Crystal & Space group & Case & Method & Cell volume per atom [Å³ per atom] & experimental value \\
\hline
AuInMnNi & No. 215 & - & DFT (PBEsol) & 15 & - \\
Al$_4$MgMn$_2$Ni & No. 47 & - & DFT (PBE) & 14 & - \\
GaO$_4$ScZn & No. 160 & -1.5% uniaxial strain along [11-20] & PET-OMat-S (machine-learned potential) & 12 & - \\
Al$_8$Co$_2$FePt & No. 123 & at 4 GPa & SCAN & 15 & - \\
Ti3C2Ge & P63/mmc & - & DFT (LDA) & 12 & - \\
Hf2SnSiO8 & I-4m2 & - & MACE-MPA-0+D3(BJ) (machine-learned potential) & 12 & - \\
Co$_3$FeMnNi$_3$ & No. 115 & +2.4% biaxial strain in the (001) plane & MEAM (force field) & 11 & - \\
AuCuGe$_2$ & No. 164 & +1% biaxial strain in the (10-10) plane & DFT (PBE) & 18 & - \\
W3MoSe4Te4 & Pm & -1.2% uniaxial strain along [100] & rev-vdW-DF2 & 23 & - \\
O$_2$PbSTi & No. 38 & at 12 GPa & optB86b-vdW & 14 & - \\
cubic perovskite lead metastannate & No. 221 & - & LAK & 14 & PbSnO3 (Fd-3m): volume 15.39 Å³/atom (diffraction) \\
C$_5$HfSi$_4$ & No. 8 & - & GFN1-xTB (tight binding) & 12 & - \\
BaHf$_2$O$_6$Sr & No. 123 & -1.6% biaxial strain in the (110) plane & PET-OMAD-S (machine-learned potential) & 14 & - \\
ordered Sn$_{0.75}$Si$_{0.25}$ & No. 156 & -1% biaxial strain in the (0001) plane & PBE+D3 & 31 & - \\
GaP (gallium phosphide) & - & -3% biaxial strain in the (001) plane & PBEsol+D3(BJ) & 19 & unstrained GaP (F-43m): volume 20.24 Å³/atom (diffraction) \\
As$_3$Ga$_5$InP$_3$ & No. 6 & - & MACE-MPA-0+D3(BJ) (machine-learned potential) & 22 & - \\